| Formula | Symmetry | System | Functional | Remark | Result | measured |
|---|---|---|---|---|---|---|
| trigonal W4S5Se3 | P3m1 | -1% equibiaxial strain in (0001) | PBE | - | hole eff. mass (directional harmonic avg.) 1.044 m_0 | - |
| orthorhombic GeSiO4 | P21212 | -1.2% equibiaxial strain in (100) | PBEsol+D3(BJ) | - | theoretical minimum direct energy gap 3.639 eV | - |
| monoclinic CdAl4O7 | C2/c | under uniaxial strain of -1.2% in the [100] direction | r2SCAN | - | mean atomic volume 12.1 Å³ per atom | - |
| InS | - | two-dimensional structure, biaxially strained in plane by -0.5% | HSE06@PBE | - | theoretical minimum direct energy gap 3.008 eV | - |
| orthorhombic SnSiO4 | Cmmm | +1% equibiaxial strain in (001) | PBEsol | without LO-TO splitting | highest phonon wavenumber at q = 0 (without LO–TO splitting) 806 1/cm | - |
| As3N5 | Imm2 | -1.2% biaxial strain in the (100) plane | r²SCAN+rVV10 | - | theoretical minimum direct energy gap 2.004 eV | - |
| cubic BaFeO3 | - | +1% equibiaxial strain in (001) | PBEsol | - | theoretical electronic band gap 0.00 eV | - |
| orthorhombic Ga2O3 | Pbcn | - | HSE06+D3(BJ)-ATM | - | theoretical electronic band gap 4.24 eV | Ga2O3 (monoclinic, C2/m): band gap = 4.9 eV |
| tetragonal HfZrSe4 | I-4m2 | - | r2SCAN | - | theoretical minimum direct energy gap 0.708 eV | - |
| Ag9In2Bi | P2/m | - | MACE-MPA-0 (machine-learned potential) | doubtful; without LO-TO splitting | highest phonon wavenumber at q = 0 (without LO–TO splitting) 124 1/cm | - |
| hexagonal NbCrSi | P-62m | under uniaxial strain of +1.6% in the [11-20] direction | PET-OMat-S (machine-learned potential) | - | energy relative to the unstrained structure 2.798 meV/atom; uniaxial stress (tension positive) 4.043 GPa | - |
| EuAu2Sn | Fm-3m | +2.4% biaxial strain in the (110) plane, other dimensions held | PBEsol | - | nearest-neighbor distance averaged over all atoms 3.059 Å; shortest Eu–X distance (X in the first shell) 3.088 Å; maximum distance from Eu to its first-shell neighbors 3.098 Å | - |
| rhombohedral CdZnO2 | R3m | +3% equibiaxial strain in (10-10) | r2SCAN | - | theoretical minimum direct energy gap 0.267 eV | - |
| rhombohedral Pb2SSe | R-3m | space group Cm before optimization | PBE | - | ΔEf -0.55 eV atom⁻¹ | - |
| triclinic CuH4CoO4 | P-1 | - | HSE06 | - | theoretical electronic band gap 3.10 eV | - |
| perovskite BaSnO3 | - | - | CHGNet 0.3.0 (machine-learned potential) | - | B0 119 GPa | bulk modulus = 176 GPa (cubic perovskite, powder, 300 K, high-pressure synchrotron x-ray diffraction) |
| BeZnS2 | P3m1 | - | MACE-MPA-0 (machine-learned potential) | - | G_VRH 39.08 GPa; Hill-averaged Young's modulus 100.7 GPa; C11 128.9 GPa; C12 53.52 GPa; C13 42.69 GPa; C33 183.5 GPa | - |
| rhombohedral Mn2NiAgSb2 | R3m | - | PET-OMat-S (machine-learned potential) | - | mean atomic volume 19.8 Å³ per atom | - |
| hexagonal InGaS2 | P-6m2 | - | LDA | - | electron effective mass 0.13 m_0 | - |
| orthorhombic ZnGa2Se4 | Ama2 | - | PBEsol | - | ΔEf -0.60 eV atom⁻¹ | - |
| rhombohedral LiBiO3 | R3c | - | PBE | - | theoretical minimum direct energy gap 0.842 eV | LiBiO3 (Pccn): band gap = 1.63 eV |
| tetragonal GeSb2Se4 | I-4m2 | pressure: 1 GPa | LDA | - | mean atomic volume 24.5 Å³ per atom | - |
| monoclinic PtPdNi2Si4 | Pm | -1.6% equibiaxial strain in (001) | PET-OMat-S (machine-learned potential) | - | energy relative to the unstrained structure 5.084 meV/atom; average in-plane stress (tensile positive) -3.800 GPa | - |
| zinc-blende InAs | F-43m | +0.75% uniaxial strain along [111] | PBE | - | mean atomic volume 30.0 Å³ per atom | unstrained InAs (F-43m): volume = 27.79 Å³/atom (diffraction) |